DFT results

Rh3Ru (Cmmm) / HSE06 hybrid DFT (remark: without LO-TO splitting) / highest-frequency Γ mode without LO–TO splitting 237 cm⁻¹
ZrSSe (C2/m) / rVV10 / calculated band gap Eg 0.34 eV; vs measured: ZrSSe (alloy, P-3m1): band gap 1.32 eV (optical absorption)
HfSrN2 (P4/nmm) / HSE06 hybrid DFT / average volume per atom 16.7 Å3/atom
Cu4InMg (F-43m) / r²SCAN+SOC / calculated band gap Eg 0.00 eV
NiAuIn (Imma), +2% uniaxial strain along [010] / OFR2 / average volume per atom 18.1 Å3/atom
cadmium gallium oxide (P-42m), +2.4% (001) biaxial strain, out-of-plane dimension fixed / r2SCAN meta-GGA (remark: without LO-TO splitting) / highest-frequency Γ mode without LO–TO splitting 661 cm⁻¹
ZnCdSSe (P3m1), -0.8% equibiaxial strain in (0001) / r2SCAN meta-GGA / average volume per atom 23.8 Å3/atom
nickel disilicide (Fm-3m), under uniaxial strain of +3% in the [110] direction / HSE06 hybrid DFT / lowest zone-centre optic mode frequency (negative when imaginary) 297.0 cm⁻¹